DFT (PBEsol) gives cubic Al4As3P (space group Pm-3m) a formation energy of -0.3 eV per atom.
Experimentally, WS2 (R3m) has a volume of 17.74 Å³/atom (diffraction). PET-MAD-S 1.6+D3(BJ) (machine-learned potential) gives 3R-WS2 (space group R3m) a volume of 18 Å³ per atom.
DFT (PBEsol) predicts that a (010) slab of orthorhombic PdAuSn8 (space group C222) (11.6 Å thin film) has a surface energy of 0.4 J/m².
DFT (LDA) predicts that a free-standing 2D crystal of trigonal HfSSe (space group P3m1) (1-layer-thick film) has a cleavage energy of 0.3 J/m².
Experimentally, bulk C (diamond, Fd-3m) has a smallest direct gap of 7.02 eV (single crystal, 295 K, reflectance). PBE0@PBE gives a (001) slab of BC8 C (6.7 Å thick hydrogen-passivated film) a computed smallest direct gap of 4.118 eV.
PET-OMat-S (machine-learned potential) predicts that a (010) slab of orthorhombic Ta2GeTe (space group Imm2) (5.4 Å thin film) has a surface energy of 1.5 J/m².
DFT (r2SCAN) gives neutral boron at an interstitial site in hexagonal Mg3ZnIn2 (space group P-62m) (36-atom supercell, elemental reference states) (remark: doubtful) a formation energy of 1.6 eV.
HSE06@PBE gives a (11-20) slab of rhombohedral RbAsF6 (space group R-3) (7.6 Å thin film) a computed smallest direct gap of 8.231 eV.